Simulation summary

At the DFT (LDA) level, cubic BaCl$_2$ (space group Fm$\bar{3}$m) (under 2 GPa pressure) shows a calculated smallest direct gap of 5.324 eV.
At the HSE06@PBE level, BAlN$_2$ (space group R3m) shows a calculated smallest direct gap of 5.354 eV.
According to r2SCANh, hexagonal GaN (-1% [0001] uniaxial strain) has a calculated smallest direct gap of 3.131 eV. In experiments on unstrained GaN (wurtzite, P63mc), the band gap is 3.4 eV (at Γ).
At the DFT (LDA) level, InGaBAs$_3$ (space group Imm2) (remark: doubtful: the gap is so narrow that the bands may be crossed or inverted) shows a calculated smallest direct gap of 0.090 eV.
At the GW (G₀W₀@PBE) level, wurtzite ZnO (space group P6$_3$mc) shows a calculated smallest direct gap of 1.855 eV. Experiment gives it a band gap of 3.2 eV (wurtzite).
At the GW (G₀W₀@PBE) level, 2H-SnS$_2$ (ε$_{biax}$ = -1% in the (0001) plane) shows a calculated smallest direct gap of 2.585 eV. In the lab, unstrained SnS2 (P-3m1) shows a smallest direct gap of 2.88 eV (optical measurement).
At the DFT-HSE06 level, zinc-blende BAs (ε$_{biax}$ = +2.4% in the (111) plane) shows a calculated smallest direct gap of 3.834 eV. When unstrained BAs (zinc blende, F-43m) is measured, the smallest direct gap is 4.12 eV (300 K, spectroscopic ellipsometry).
According to DFT (LDA), rock-salt KCl (space group Fm-3m) has a calculated smallest direct gap of 5.143 eV. Measurements on it find a band gap of 8.7 eV (rock salt, mostly low-temperature values).
According to HSE06@PBE, B2 CsI has a calculated smallest direct gap of 5.027 eV. In the lab, it shows a band gap of 6.4 eV (host lattice of activated phosphor).
According to PW91, ScInGaN$_3$ (space group P3m1) (+2.25% biaxial (0001) strain at constant perpendicular cell length) has a calculated smallest direct gap of 1.563 eV.
At the r2SCAN+rVV10 level, ScGaN$_2$ (space group R$\bar{3}$m) shows a calculated smallest direct gap of 3.301 eV.
According to PBE0@PBE, wurtzite MgSe (space group P63mc) (+2% biaxial strain in the (0001) plane, other dimensions held) has a calculated smallest direct gap of 3.994 eV. When unstrained MgSe (zincblende, F-43m) is measured, the band gap is 4.0 eV.
At the DFT-PBE level, 3C-SiC (space group F-43m) (-3% uniaxial strain along [001], other dimensions held) shows a calculated smallest direct gap of 4.535 eV. Experiment gives unstrained SiC (cubic, F-43m) a smallest direct gap of 6.0 eV (300 K).
According to DFT (LDA), sinoite (Si$_2$N$_2$O) (under 3 GPa pressure) has a calculated smallest direct gap of 5.232 eV.
According to DFT (LDA), wurtzite ZnSe (space group P63mc) has a calculated smallest direct gap of 1.135 eV. Experiment gives it a band gap of 2.8 eV (wurtzite, 0 K, direct).
At the DFT (LDA) level, ScInN$_2$ (space group P3m1) (ε$_{biax}$ = -2% in the (0001) plane) shows a calculated smallest direct gap of 1.685 eV.
At the DFT-PBEsol level, PtS (space group P42/mmc) (at 3 GPa) shows a calculated smallest direct gap of 0.574 eV. Experimentally, PtS (tetragonal, B17, P42/mmc) at ambient pressure has an optical gap of 0.8 eV (polycrystal).
According to DFT-r2SCAN, α-GeTe (space group R3m) (-3% biaxial strain in the (0001) plane, other dimensions held) has a calculated smallest direct gap of 0.603 eV.
According to GW (G₀W₀@PBE), T2-MgAl$_2$C$_2$ has a calculated smallest direct gap of 3.802 eV.
At the DFT-r2SCAN level, Cs2TeI6 (space group Fm-3m) shows a calculated smallest direct gap of 1.893 eV.
According to PBE+D3, GaAlSb$_2$ (space group P$\bar{4}$m2) (+2.4% biaxial (001) strain at constant perpendicular cell length) (remark: doubtful: the gap is so narrow that the bands may be crossed or inverted) has a calculated smallest direct gap of 0.110 eV.
According to HSE06@PBE, sphalerite (ZnS) (+2% [110] uniaxial strain) has a calculated smallest direct gap of 3.315 eV. Measurements on unstrained ZnS (sphalerite, F-43m) find a band gap of 3.6 eV.
At the WC level, double perovskite Cs$_2$AgInBr$_6$ (space group Fm$\bar{3}$m) (cell parameters taken from Cs$_2$AgBiBr$_6$) shows a calculated smallest direct gap of 0.245 eV. Experimentally, unstrained Cs2AgInBr6 (Fm-3m) has an optical gap of 2.36 eV (powder, diffuse reflectance).
At the DFT-HSE06 level, tetragonal PbTiO$_3$ (ε$_{biax}$ = -2% in the (001) plane) shows a calculated smallest direct gap of 3.881 eV.